Formula & Space group & Functional & Remark & Result & experiment \\
\hline
BaPbHgO2I2 & Cm, No. 8 & DFT (r2SCAN) & - & transverse sound velocity vt of the polycrystalline aggregate 1.410 km s⁻¹; Debye characteristic temperature from elastic data 154.0 K & - \\
Na3Cu3P2S8 & P1 & hybrid DFT (HSE06) & - & computed smallest direct gap 3.408 eV & - \\
In7Te10 & R32 & DFT (PBEsol) & - & volume 35.4 Å³/atom & volume 35.52 Å³/atom (diffraction) \\
CrAg7 & I4/mmm, No. 139 & SevenNet-0 (machine-learned potential) & not the ground state & Debye characteristic temperature from elastic data 179.5 K & - \\
Ru2Pt3Ag3 & Pmm2 & HSE12 & - & density of states within about 0.2 eV of the Fermi energy 0.268 states/eV per atom; spin polarization near the Fermi level -23.57 %; max. atomic spin moment ms 2.523 μB & - \\
TiV2NbO8 & C222, No. 21 & AM05 & doubtful: it includes the strain energy of another functional's geometry & E_form -2.69 eV atom⁻¹ & - \\
W4Ta3Mo9 & Pm-3m & r2SCAN-L & - & density of states within about 0.4 eV of the Fermi energy 0.456 states/eV per atom & - \\
Ti4PtSe10 & P-3m1 & DFT (LDA) & doubtful: it includes the strain energy of another functional's geometry & E_form -1.00 eV atom⁻¹ & - \\